Calculated properties

At the LAK level, the W-Mo-Pt compound WMoPt₂ (Pmmm) shows a V/N of 15.6 Å³/atom.

According to MS1, ZrInGa2 (I-4m2) has a V/N of 18.7 Å³/atom.

At the mBEEF level, barium calcium oxide (Ba₂CaO₃) (Immm) shows a V/N of 19.0 Å³/atom.

At the r2SCAN level, Ca3CdO4 (Pmmm) (-1.5% biaxial strain in the (001) plane) shows a V/N of 13.3 Å³/atom.

According to PET-OMAD-S (machine-learned potential), the Sr-Zn compound Sr₄Zn (I4/mmm) has a V/N of 41.8 Å³/atom.

According to MS-PBEl, cesium calcium phosphide (CsCaP) (P4/nmm) (at a pressure of 8 GPa) has a V/N of 29.0 Å³/atom.

According to MACE-MPA-0 (machine-learned potential), the Ta-Nb-W-Ru compound Ta₂NbWRu₂ (Cmmm) (at a pressure of 20 GPa) has a V/N of 15.3 Å³/atom.

According to PET-OMat-S (machine-learned potential), In₂AlAsSb₂ (P3m1) (biaxial ε_∥ = -1%, (0001) plane) has a V/N of 31.6 Å³/atom.

According to SG4, alpha-quartz GeO₂ (biaxial ε_∥ = +3%, (0001) plane) has a V/N of 14.4 Å³/atom. Experimentally, unstrained GeO2 (P3221) has a volume of 13.53 Å³/atom (diffraction).

At the r2SCAN+D3(BJ) level, Cs2CaH2F2 (I4/mmm) shows a V/N of 22.2 Å³/atom.

According to PET-MAD-S 1.6 (machine-learned potential), Ag2CdGeSe2Te2 (C2) (+1% uniaxial strain along [010]) has a V/N of 29.2 Å³/atom.

At the PBEsol level, the Sc-Pd-In-Ga compound ScPd₄InGa₂ (P4/mmm) shows a V/N of 15.7 Å³/atom.

At the r2SCAN level, the Ta-Ti-W compound TaTi₂W₃ (P4/mmm) shows a V/N of 16.2 Å³/atom.

According to r2SCAN, yttrium copper phosphide (YCu₃P) (I4mm) has a V/N of 15.2 Å³/atom.

At the LDA level, the Au-Cu compound Au₄Cu (I4/mmm) shows a V/N of 15.5 Å³/atom.

At the LDA level, B2 TiCo (biaxial ε_∥ = +3%, (110) plane) (remark: doubtful) shows a V/N of 12.5 Å³/atom.